* manganese(II) metasilicate clinopyroxene: revPBE+D3 (remark: D3 may have made this false) isotropic modulus of rigidity 39.0 GPa, isotropic Young's modulus 100 GPa, isotropic Poisson ratio ν 0.282, C11 178 GPa, C12 65.6 GPa, C13 58.4 GPa
* Ti5Ge3 (P63/mcm): MS2 volume 15.8 Å3/atom [expt.: volume 16.06 Å³/atom (diffraction)]
* orthorhombic perovskite terbium scandate, on the r2SCAN structure: HISS (remark: 4f levels left out) calculated minimum direct band gap 7.28 eV [expt.: TbScO3 (Pnma): band gap 5.61 eV (film, ellipsometry)]
* L10 FePt (P4/mmm): DFT-r2SCAN longitudinal sound velocity 4.74 km s⁻¹, transverse sound velocity v_t 2.43 km s⁻¹, Debye temperature 334 K [expt.: FePt (L1_0, P4/mmm): Debye temperature 340 K (correlated Debye model)]